Compound, Symmetry, Case, Theory, Result, observed
HfZrC₂, "P4/mmm, no. 123", -, r²SCAN, net magnetic moment μ 0.00 Bohr magnetons per atom, -
Os₂OCl₈, "P-1, no. 2", -, HSE06+D3, formation energy per atom -0.56 eV/atom, -
RbInAl₂, "C2, no. 5", -, r²SCAN, volume per atom 29.1 Å3/atom, -
KHTeO₄, "C2/c, no. 15", -, r²SCAN, ρ_calc 3.97 g/cm^3; cohesive energy per atom 3.75 eV/atom, -
HgB2O3F2, C2, -, r2SCAN+rVV10, net magnetic moment μ 0.00 Bohr magnetons per atom, -
Li₆ZrWO₈, "P2, no. 3", -, r²SCAN, volume per atom 9.5 Å3/atom, -
Li₂SnSeS₂, "Cmc2₁, no. 36", -, r²SCAN, calculated E_g^dir 2.55 eV, -
Li₂NpO₃, "Cmmm, no. 65", -, r²SCAN, calculated band-gap energy 1.20 eV, -
KLi(NO₃)₂, "R-3, no. 148", -, r²SCAN, formation energy per atom -1.03 eV/atom, -
α-cesium lead triiodide, -, -, r2SCAN+rVV10, ρ_calc 4.86 g/cm^3; E_compound − E_competing phases 59 meV/atom; cohesive energy per atom 2.79 eV/atom, -
Rb₂KVCl₅, "P4/mmm, no. 123", -, PBEsol, formation energy per atom -1.73 eV/atom, -
LuSeCl, "Pmmn, no. 59", -, r²SCAN, calculated band-gap energy 2.66 eV, -
TaNbMoB₆, "P-6m2, no. 187", -, r²SCAN, formation energy per atom -0.58 eV/atom, -
LiCu₂Si, "Fm-3m, no. 225", compare: elements, RPBE, V_0 (RPBE) 12.35 Å3/atom; formation energy computed using the RPBE functional -0.205 eV/atom, volume = 12.04 Å³/atom (diffraction)
La₂CuZrO₆, "P2₁/c, no. 14", -, r2SCAN+rVV10, formation energy per atom -3.20 eV/atom, -
PSCl₃, "Pnma, no. 62", -, r2SCAN+D4, calculated band-gap energy 3.57 eV, -
Fe₃O₄F, "Cc, no. 9", -, r2SCAN+U, ρ_calc 4.86 g/cm^3; E_compound − E_competing phases 43 meV/atom, -
Tl2MnPdF6, P4/mmm, -, r2SCAN+U, ρ_calc 7.31 g/cm^3; E_compound − E_competing phases 17 meV/atom, -
zinc blende aluminium phosphide, -, -, r2SCANh, formation energy per atom -0.77 eV/atom, "formation enthalpy = -39.3 kcal/mol, or -0.852 eV/atom (298 K)"
BeBO₂F, "Pna2₁, no. 33", -, DD-r2SCANH, calculated band-gap energy 12.04 eV, -
lanthanum nickel manganite, "Pmma, no. 51", -, r²SCAN, calculated E_g^dir 0.73 eV, -
CsAu₄Sb₂, "Cmmm, no. 65", -, r2SCAN+rVV10, ρ_calc 10.32 g/cm^3; E_compound − E_competing phases 56 meV/atom; cohesive energy per atom 3.28 eV/atom; DOS at the Fermi level 0.33 per eV per atom, -
α-silver orthovanadate, -, -, r²SCAN, volume per atom 14.4 Å3/atom, "volume = 14.55 Å³/atom (153 K, diffraction)"
Rb₂KVO₄, "P2₁/m, no. 11", -, r²SCAN, calculated E_g^dir 4.46 eV, -